Computed values

crystal; symmetry; case; functional; remark; result; expt.
ordered Ta0.5Nb0.5P; Cm; neutral phosphorus vacancy (V_P) (site 6 of 6), 36-atom simulation cell, with respect to the elemental phases; DFT-PBEsol; -; formation energy 4.49 eV; -
NiAs-type IrSn; P6_3/mmc; (11-20) face, 4.0 Å thick layer; DFT-PBEsol; -; work function 4.70 eV; -
Ge2PBr; Pmn2_1; sheet, number of layers: 1; HSE06@PBE; -; theoretical smallest direct gap 1.744 eV; -
Zn3Sb2P4; P-43m; -; optB88-vdW; -; volume 24.9 Å³ per atom; -
TiTaNb2C4; P4mm; -; PET-MAD-S 1.6 (machine-learned potential); -; formation energy -0.82 eV per atom; -
CaZnF4; Cmmm; (0 1 0) face, 3.5 Å thick layer; vdW-DF-cx; -; electron affinity 2.77 eV; -
ordered SnS1.25Se0.75; Pm; -; HSE06@PBE; -; theoretical smallest direct gap 1.493 eV; SnS1.25Se0.75 (alloy, P-3m1): optical gap = 1.71 eV (300 K, piezoreflectance)
zinc-blende AlP; F-43m; (110) surface, 5.8 Å film; DFT (LDA); -; electron affinity 5.40 eV; -
rutile SnO2; P42/mnm; neutral Sn vacancy, 24-atom cell; DFT-PBEsol; -; "theoretical widest gap near the Fermi level 1.129 eV; theoretical gap between filled and empty levels 0.000 eV"; SnO2 (P42/mnm): band gap = 3.7 eV (n-type)
Ta2VCN2; P3m1; -; DFT-PBE; -; density of states within about 0.4 eV of the Fermi level 0.460 states/eV per atom; -
Fe2CoAg; Pmmm; -; DFT-PBE; -; net magnetic moment 1.76 μB per atom; -
monoclinic copper difluoride; P2_1/c; (0 1 0) face, 9.3 Å thick layer; DFT-PBEsol; -; "mean distance to the nearest neighbour 1.913 Å; distance between the film's outermost nuclei 8.955 Å; shortest distance between two atoms 1.906 Å"; -
ordered Hf1.5Ti1.5N2O3; Amm2; chlorine atom occupying an oxygen lattice site (Cl_O) (next to 4 Ti), Cl doping level: 16.7%; DFT-r2SCAN; -; "theoretical widest gap near the Fermi level 0.946 eV; theoretical gap between filled and empty levels 0.946 eV"; -
ordered In0.4Ga0.2Al0.4P; R3m; -; DFT-PBEsol; -; hole mass (harmonic mean over directions) 0.244 m_e; -
ordered Mg0.75Zn0.25O; Pm-3m; -; DFT-PBEsol; -; theoretical band gap 2.25 eV; -
Sb2Se2Te; R-3m; sheet, thickness of 3 layers; r2SCAN+D4; -; ionization potential 5.08 eV; -
Ti2SiGe3; C2; (100) surface, 6.5 Å film; DFT-PBEsol; -; density of states within about 0.2 eV of the Fermi level 0.681 states/eV per atom; -
Sn3PbO4; -; neutral lead vacancy (V_Pb) in a sheet, supercell size: 32 atoms; r2SCAN+rVV10; doubtful; electron affinity 4.47 eV; -
PdNiSi2; P2_1; (1 0 0) face, 9.1 Å thick layer; DFT-PBE; -; work function 4.88 eV; -
iron diantimonide; Pnnm; (0 0 1) face, 8.3 Å thick layer; DFT-PBE; -; net magnetic moment 0.55 μB per atom; -
Ge3Si13; Cm; P substituting for Si (site 6 of 13), 1 in 26; DFT-PBE; -; "lattice constant a 25.37 Å; lattice constant b 3.907 Å; lattice constant c 6.754 Å; mean distance from the doped site to its 4 nearest neighbours 2.369 Å; change in volume per atom -0.714 %"; -
Cd3Se2S; Imm2; (100) surface, 8.6 Å film; Stillinger-Weber (force field); -; surface energy 0.82 J/m²; -
NiCu4; -; (001) film, film thickness ~11 Å, {311}-oriented with respect to the parent cubic axes, Fe in place of the outermost Cu; DFT-PBE; -; net magnetic moment 0.67 μB per atom; -
CaFe2P2; I4/mmm; (1 0 1) face, 10.7 Å thick layer; DFT-PBE; doubtful; density of states within about 0.2 eV of the Fermi level 0.853 states/eV per atom; -